MACE-MPA-0 (machine-learned potential) gives SrHfO<sub>3</sub> (strontium hafnium oxide) (Cmcm, #63) a volume per atom of 13.9 Å3/atom.
DFT-r2SCAN predicts that 3R-copper(I) gallium oxide (+0.8% uniaxial deformation along [0001]) has a frequency of the lowest Γ-point optical mode (negative values denote imaginary frequencies) of 132.9 cm⁻¹, a mean electronic dielectric constant ε<sub>∞</sub> of 5.492, a n<sub>avg</sub> (long-wavelength limit, mean over directions) of 2.344 and an optical anisotropy Δn (n<sub>e</sub> − n<sub>o</sub>) of -0.301.
PET-MAD-S 1.6+D3(BJ) (machine-learned potential) predicts that BiSeBr (bismuth selenide bromide) (P6<sub>3</sub>mc, #186) (+1.5% biaxial strain parallel to (0001)) has an energy relative to the unstrained structure of 2.490 meV/atom and a ⟨σ<sub>∥</sub>⟩ (tension positive) of 0.833 GPa.
DFT-HSE06 gives CdO (Fm-3m) (+2.4% biaxial strain in the (001) plane) (remark: without LO-TO splitting) a highest-frequency Γ mode without LO–TO splitting of 319 cm⁻¹. In experiments on unstrained CdO (rocksalt, Fm-3m), the highest zone-centre phonon is 262 cm⁻¹ (infrared measurements).